First-principles data

trigonal BaFeON (P3<sub>1</sub>, #144)
functional: r2SCAN+rVV10
E<sub>f</sub>: -1.47 eV/atom

Li2MnO3 (Immm)
functional: DFT-r2SCAN
E<sub>f</sub>: -2.19 eV/atom
measured: Li2MnO3 (C2/m): formation enthalpy = -1230 kJ/mol, or -2.13 eV/atom (powder, quoted experimental value)

hexagonal La<sub>8</sub>Ni<sub>4</sub>Ga<sub>4</sub>I<sub>3</sub> (P-6m2, #187)
functional: DFT-r2SCAN
E<sub>f</sub>: -0.81 eV/atom

rock-salt MnN
functional: DFT-PBE
E<sub>f</sub>: -0.21 eV/atom

orthorhombic Gd<sub>2</sub>PuO<sub>6</sub> (Immm, #71)
functional: DFT-r2SCAN
E<sub>f</sub>: -3.31 eV/atom

monoclinic Na<sub>2</sub>Cr<sub>2</sub>SiO<sub>6</sub> (Cm, #8)
functional: DFT-PBE
E<sub>f</sub>: -2.11 eV/atom

orthorhombic NaZnF<sub>3</sub> (Pnma, #62)
functional: DFT-r2SCAN
E<sub>f</sub>: -2.77 eV/atom
measured: formation enthalpy = -1344 kJ/mol (powder, 298 K, solution calorimetry in nitric acid)

cubic Na<sub>2</sub>TlBi (Fm-3m, #225)
functional: DFT-r2SCAN
E<sub>f</sub>: -0.38 eV/atom